First-principles data

hexagonal CsVCl3 (space group P63/mmc) by LDA (remark: not the ground state) -> largest spin moment on one atom 2.189 μB [experimental value: ordered moment = 1.97 μB (for V, neutron diffraction)]
V2Al (space group I4/mmm) by PBEsol -> elastic constant C13 102.1 GPa, elastic constant C33 245.9 GPa, elastic constant C44 123.2 GPa, Poisson's ratio (Hill average) 0.247, longitudinal speed of sound in a polycrystal 7.489 km/s, transverse speed of sound in a polycrystal 4.343 km/s
Cd2MgZn3S6 (space group P1) by LDA (remark: doubtful: it includes the strain energy of another functional's geometry) -> formation energy -0.9 eV per atom
Hf4RhZn (space group P4/mmm) by r2SCAN -> density of states within about 0.4 eV of the Fermi level 0.593 states/eV per atom
BaMg2O3 (space group Immm) by PBEsol (remark: without LO-TO splitting) -> highest zone-center phonon frequency 518 cm⁻¹
Mg2AgAl (space group P63/mmc) by MS-PBEl (remark: doubtful: it includes the strain energy of another functional's geometry) -> formation energy -0.1 eV per atom
HgTaPd (space group P4/nmm) by LDA -> calculated band gap 0.0 eV
V2Ir3Al (space group P4/mmm) by r2SCAN -> lattice constant a 2.799 Å, lattice constant c 10.41 Å, density 14.36 g/cm³, mean distance to the nearest neighbour 2.620 Å
K5LiO2Po (space group P4/mmm) by r2SCAN -> volume 29 Å³ per atom
Rh4GaAlSn2 (space group Pmmm), lattice parameters set to Co4GaAlSn2 values by PBEsol -> lowest optical phonon at the zone centre (negative if imaginary) 35.69 cm⁻¹
HfTiSnO6 (space group P312) by PBEsol -> mean electron effective mass 0.82 electron masses
Ca2PdNiZn (space group Imm2), under an applied pressure of 20 GPa by optB86b-vdW -> volume 16 Å³ per atom